Simulation summary

C5H7N11O6 (P-1), at 3 GPa | SCAN+rVV10 | volume per atom: 8.5 Å3/atom [measured: C5H7N11O6 (P-1) at ambient pressure: volume = 9.97 Å³/atom (150 K, diffraction)]
triclinic SrCaIrAuIn₄ (P1), -1% (001) biaxial strain | PBEsol | volume per atom: 23.1 Å3/atom
hexagonal RbY₂TlSe₄ (P6̄m2) | PBEsol | volume per atom: 28.7 Å3/atom
orthorhombic Mn₂C (Pnnm), -0.8% uniaxial deformation along [010] | PBEsol | volume per atom: 9.3 Å3/atom
trigonal MgHf₂Ni₄Al (P3̄1m) | PET-OMat-S (machine-learned potential) | volume per atom: 14.8 Å3/atom
trigonal In₅Ga₂AlN₈ (P3m1) | PBEsol | volume per atom: 13.7 Å3/atom
rhombohedral ZnB₂GeO₆ (R3̄) | PBEsol | volume per atom: 8.8 Å3/atom
Bi4Se3 (R-3m) | SevenNet-0 (machine-learned potential) (remark: doubtful: it relaxed to a cell whose proportions differ from the given one's by over 8%) | volume per atom: 32.4 Å3/atom [measured: volume = 30.08 Å³/atom (diffraction)]
Ag3Cu3Sn2 (R3m), at 1.5 GPa | PBEsol | volume per atom: 15.9 Å3/atom
tetragonal CaCoSb₂ (P4/nmm), at a pressure of 6 GPa | LDA | volume per atom: 19.8 Å3/atom
tetragonal Ca₆Mg₂CN (P4/mmm), at a pressure of 1 GPa | optPBE-vdW | volume per atom: 25.7 Å3/atom
Pb2BiI (R-3m) | PBEsol | volume per atom: 35.8 Å3/atom